Simulation summary

crystal & symmetry & system & theory & remark & volume [Å³/atom] & experiment \\
\hline
AgCu₂Pt & P6̄m2, No. 187 & - & LDA & - & 13 & - \\
KRb₂CuO₂ & I4/mmm, No. 139 & - & PBEsol & - & 23 & - \\
Al₃PAs₂ & Cmc2₁, No. 36 & - & r²SCAN & - & 22 & - \\
ordered SrS₀.₇₅Se₀.₂₅ & Pm3̄m, No. 221 & - & LDA & - & 27 & - \\
ZnIn2TiO6 & R3 & -3% uniaxial strain along [0001] & r²SCAN & - & 11 & - \\
Ge2BiSbTe5 & R3m & - & vdW-DF3-opt1 & - & 31 & - \\
IrRuPt2O8 & Immm & - & HSE06 & doubtful & 11 & - \\
Sc3N2 & R-3m & - & PBEsol & - & 14 & - \\
In₂PdNi & P4/mmm, No. 123 & - & r²SCAN+SOC & - & 16 & - \\
SrAl2O4 & Fd-3m & - & rigid-ion Morse (force field) & - & 12 & SrAl2O4 (P21): volume 13.71 Å³/atom (diffraction) \\
TiMo₇ & P4/mmm, No. 123 & -2% biaxial strain parallel to (001) & r²SCAN & - & 15 & - \\
AgBS2 & C2/c & -3% biaxial strain in the (001) plane & HSE06+D3 & - & 19 & - \\
NiAs-type AuSn & - & - & OFR2 & - & 23 & volume 22.35 Å³/atom (diffraction) \\
Y₂ZnGeO₆ & R3̄, No. 148 & - & r²SCAN & - & 11 & - \\
calcium magnesium oxide (CaMgO₂) & P4/nmm, No. 129 & - & optB88-vdW & - & 13 & - \\
InAl₃Ga₃P₄Sb₃ & Cm, No. 8 & - & SevenNet-0+D3(BJ) (machine-learned potential) & - & 24 & - \\